How well do first-principles methods describe NaCl-type TbP?

### Volume
| source | value | notes |
|---|---|---|
| experiment | 23.00 Å³/atom | diffraction |
| DFT (r2SCAN) | 23.1 Å³/atom | calculated |
| DFT-PBE | 23.11 Å³/atom | calculated |